| Compound | Symmetry | System | Method | Remark | Volume [Å3/atom] | experiment |
|---|---|---|---|---|---|---|
| BiLaRb2S4 | P2/m | pressure: 1 GPa | DFT-PBEsol | - | 28.2 | - |
| Fe5WSi4 | P4/mmm | - | DFT-PBEsol | - | 10.7 | - |
| wurtzite InN | - | - | DFT-PBEsol | - | 15.5 | volume 15.39 Å³/atom (diffraction) |
| Hf2AlO | P63/mmc | - | DFT-r2SCAN | - | 15.4 | - |
| Cd2MoZn4 | I4/mmm | - | MACE-MPA-0 (machine-learned potential) | - | 18.1 | - |
| RhSn | Pnma | - | SevenNet-l3i5 (machine-learned potential) | doubtful: it relaxed to a cell whose proportions differ from the given one's by over 8% | 19.1 | RhSn (P213): volume 16.90 Å³/atom (diffraction) |
| AlNb2Ru4Ti | R-3m | +2% isotropic strain within the (0001) plane | r²SCAN+D3(BJ)-ATM | - | 15.1 | - |
| Ag2CrFSe2 | Pmmn | AFM stacking of FM (010) layers | DFT-PBEsol | - | 17.6 | - |
| Mg4Mo2N | I4/mmm | - | DFT-r2SCAN | - | 17.3 | - |
| MgCd3Te4 | P-4m2 | - | DFT (LDA) | - | 32.5 | - |
| TaCo6Ti5 | Cmmm | - | EAM (force field) | - | 14.2 | - |
| InNiPd4 | Cmmm | pressure: 6 GPa | DFT-PBEsol | - | 14.2 | - |
| CdK2SiTe4 | I-42m | - | PET-MAD-S 1.6 (machine-learned potential) | - | 33.3 | - |
| Ta5W4Co | P4/mmm | - | N12 | - | 16.1 | - |
| In3PAsSb | Pm | -2.4% uniaxial strain along [100] | PET-MAD-S 1.6+D3(BJ) (machine-learned potential) | - | 28.7 | - |
| pyrochlore-type La2O7Zr2 | - | +1.2% isotropic strain within the (111) plane | DFT-HSE06 | - | 14.5 | unstrained La2O7Zr2 (Fd-3m): volume 14.26 Å³/atom (diffraction) |